Compound  Symmetry  System  Method  Remark  Maximum zone-center phonon frequency (no LO-TO splitting) [1/cm]  lab value
Bi1 Ga4 Sb3  P4̄m2  -  SevenNet-0+D3(BJ) (machine-learned potential)  without LO-TO splitting  194  -
CaPdCdGa2  P4/nmm  -  MACE-MPA-0 (machine-learned potential)  without LO-TO splitting  183  -
ZrO₂ (zirconium(IV) oxide)  P4₂/nmc  (001) biaxial strain, ε = +1%  DFT (PBE)  without LO-TO splitting  608  unstrained ZrO2 (tetragonal, P42/nmc): highest zone-centre phonon 648 cm⁻¹ (powder, Raman spectroscopy)
C1 N1 Nb1 Ta1  P31m  -  PET-OMAD-S (machine-learned potential)  without LO-TO splitting  660  -
SrCeO3  P3m1  -4.5% biaxial strain in the (0001) plane, other dimensions held  DFT (PBE)  without LO-TO splitting  523  -
galena (lead monosulfide)  -  uniaxially strained by +1.5% along [001]  DFT (PBE)  without LO-TO splitting  59  unstrained PbS (Fm-3m): highest zone-centre phonon 65.04 cm⁻¹ (300 K, zone-centre TO phonon)
Ag1 Lu2 Na1 O4  I4̄m2  -  DFT (PBEsol)  without LO-TO splitting  455  -
Sb2S3  -  sheet  DFT (PBE)  without LO-TO splitting  280  -
MoTe₂ (molybdenum(IV) telluride)  -  two-dimensional crystal  PET-OMat-S (machine-learned potential)  without LO-TO splitting  291  -
O2 Sn1 Zn1  I4mm  -  SevenNet-l3i5+D3(BJ) (machine-learned potential)  without LO-TO splitting  465  -
NaCl-type gallium monoarsenide  -  fixed AlAs cell  MACE-MPA-0 (machine-learned potential)  without LO-TO splitting  124  unstrained GaAs (F-43m): highest zone-centre phonon 267.5 cm⁻¹ (zone-centre TO phonon)
Co3 Cs2 N2 S1  P6/mmm  -  PET-OMat-S (machine-learned potential)  without LO-TO splitting  715  -
Ag3 As1 Cd3 P2  P6̄  -  PET-OMAD-S (machine-learned potential)  without LO-TO splitting  249  -
C3 Ge5  P3m1  -  PET-OMat-S (machine-learned potential)  without LO-TO splitting  902  -
Pt1 Se4 Sn1  -  two-dimensional crystal, in-plane εxx = εyy = +0.5%  PET-OMAD-S (machine-learned potential)  without LO-TO splitting  230  -
C1 O4 Si1  P4/nbm  -  DFT (PBE)  without LO-TO splitting  1063  -